Computed values

| formula | space group | theory | result | measured |
|---|---|---|---|---|
| rock-salt lead selenide | Fm-3m | OFR2 | E_form -0.6 eV/atom | formation enthalpy = -102.93 kJ/mol |
| columbite-type nickel niobate | - | PBE | volume per atom 11 Å3/atom | volume = 11.16 Å³/atom (diffraction) |